According to MACE-MPA-0 (machine-learned potential), Cu₅Mg₃O₈ (space group Pm, #6) has a volume of 12 Å³ per atom.

According to DFT (PBE), AlAgS₂ (space group Pm, #6) has a calculated band gap of 0.0 eV. When AlAgS2 (I-42d) is measured, the band gap is 3.19 eV (single crystal, 300 K, thermoreflectance).

According to rSCAN, KBr (space group Pm3̄m, #221) (under 8 GPa) has a calculated band gap of 5.6 eV. In experiments on KBr (Fm-3m) at ambient pressure, the band gap is 7.6 eV.

At the DFT (PBEsol) level, TiO₂-B (-3% [010] uniaxial strain) shows a volume of 12 Å³ per atom. In the lab, unstrained TiO2 (P42/mnm) shows a volume of 10.41 Å³/atom (diffraction).

According to PET-MAD-S 1.6 (machine-learned potential), WSi₃C₄ (space group P3m1, #156) (remark: doubtful: the cell is unstable against strain in DFT) has an elastic constant C44 of 103.6 GPa, a Poisson's ratio (Hill average) of 0.249, a longitudinal speed of sound in a polycrystal of 8.170 km/s, a transverse speed of sound in a polycrystal of 4.720 km/s and an elastic Debye temperature of 703.9 K.

According to DFT (PBE), PtNiSi2 (space group Pmc21) (-1.5% biaxial strain in the (001) plane) has a lattice constant a of 3.423 Å, a lattice constant b of 5.773 Å, a lattice constant c of 5.482 Å, a density of 9.502 g/cm³, a mean distance to the nearest neighbour of 2.323 Å and a shortest distance from Si to its first shell of neighbours of 2.297 Å.

According to HSEsol, Sn₄S₅Se₃ (space group Cm, #8) has a calculated band gap of 1.3 eV. When SnS1.25Se0.75 (alloy, P-3m1) is measured, the optical gap is 1.71 eV (300 K, piezoreflectance).

According to DFT (PBE), GeZr2SiO8 (space group Imm2) has a volume of 11 Å³ per atom.

At the DFT (r2SCAN) level, a free-standing 2D crystal of ScAsSe₂Te (remark: doubtful) shows an ionization energy of 5.7 eV.

At the HSE06@PBE level, cubic CsGeCl3 (space group Pm-3m) shows a calculated smallest direct gap of 1.699 eV.

At the DFT (PBEsol) level, RuSi (space group P6₃/mmc, #194) (under 4.5 GPa) (remark: doubtful) shows a mean Fermi velocity of 2.504 10⁵ m/s.

According to HSEsol, Al₅As₄Sb (space group I4̄m2, #119) (under biaxial strain of +1% in the (001) plane) has a calculated smallest direct gap of 1.859 eV.

According to rev-vdW-DF2, B₃P₂As (space group Imm2, #44) has a volume of 12 Å³ per atom.

According to PET-OMat-S+D3(BJ) (machine-learned potential), GaScN₂ (space group R3m, #160) has a formation energy of -1.1 eV per atom.

According to DFT (PBE), W₃Hf₃Sb₂ (space group R32, #155) has a density of states within about 0.2 eV of the Fermi level of 0.438 states/eV per atom.

At the PET-OMat-S (machine-learned potential) level, In₂ScYN₄ (space group Pmm2, #25) (+0.8% [100] uniaxial strain) shows a volume of 13 Å³ per atom.

At the DFT (r2SCAN) level, MgLiSn (space group F-43m) shows a volume of 22 Å³ per atom.

At the DFT (PBE) level, InGa2Al3P6 (space group P31m) shows a lowest optical phonon at the zone centre (negative if imaginary) of 96.62 cm⁻¹.

At the DFT (PBEsol) level, rhombohedral TaBiBa₂O₆ ((101̄0) biaxial strain, ε_∥ = +2.4%, ε_⊥ = 0) (remark: doubtful: the cells may differ in a second way, such as a distortion that only some of them made, so their differences needn't come from the stated change) shows a mean distance to the nearest neighbour of 2.199 Å.

According to rSCAN, AlBAs₂ (space group Cm, #8) has a calculated band gap of 0.0 eV.

According to hybrid DFT (HSE06), Ti₂SrBaO₆ (space group Amm2, #38) ((001) biaxial strain, ε_∥ = +3%, ε_⊥ = 0) has a calculated band gap of 3.6 eV. Measurements on Ti2SrBaO6 (alloy, Pm-3m) find a band gap of 3.46 eV (film, optical absorption edge).

According to DFT (PBE), β-ZnNi (space group Pm3̄m, #221) has a volume of 12 Å³ per atom. In the lab, ZnNi (Pm-3m) shows a volume of 12.30 Å³/atom (diffraction).

According to DFT (PBE), CsCl-type HgMn (space group Pm3̄m, #221) (under biaxial strain of +3% in the (111) plane) (remark: doubtful) has an energy relative to the unstrained cell of 14.95 meV/atom.

According to DFT (PBE), a sheet of As4Se3S3 (+1% uniaxial strain along a shortest lattice vector) has a calculated smallest direct gap of 1.930 eV.

According to SCAN, TiNbHfN₃ (space group P3m1, #156) has a density of states within about 0.2 eV of the Fermi level of 0.362 states/eV per atom.

At the PET-MAD-S 1.6 (machine-learned potential) level, delafossite LaCuO₂ (space group R3̄m, #166) shows a volume of 18 Å³ per atom. Measurements on it find a volume of 18.10 Å³/atom (diffraction).

At the DFT (LDA) level, AgTe3 (space group Im-3m) (-1.5% uniaxial strain along [111]) shows a volume of 27 Å³ per atom. Experiment gives unstrained AgTe3 (R3m) a volume of 28.44 Å³/atom (diffraction).

According to MACE-MPA-0 (machine-learned potential), Al₂Mn₃La₃C₂ (space group P4̄m2, #115) (under 12 GPa) has a volume of 17 Å³ per atom.

According to PBE0@PBE, AlGa₂AsSb₂ (space group Imm2, #44) ((001) biaxial strain, ε_∥ = -3%, ε_⊥ = 0) has a calculated band gap of 1.7 eV.

According to DFT (PBE), HfTiCN (space group P4/mmm, #123) (under biaxial strain of -1% in the (001) plane) has a volume of 11 Å³ per atom.

According to rSCAN, GaSr₂SbO₆ (space group Fm3̄m, #225) ((110) biaxial strain, ε_∥ = +2%, ε_⊥ = 0) has an electron effective mass of 0.20 electron masses.

At the rev-vdW-DF2 level, tetragonal BiOBr (+1.5% [100] uniaxial strain, lateral dimensions fixed) shows a calculated smallest direct gap of 2.195 eV. In experiments on unstrained BiOBr (P4/nmm), the smallest direct gap is 3.0 eV (293 K, optical absorption).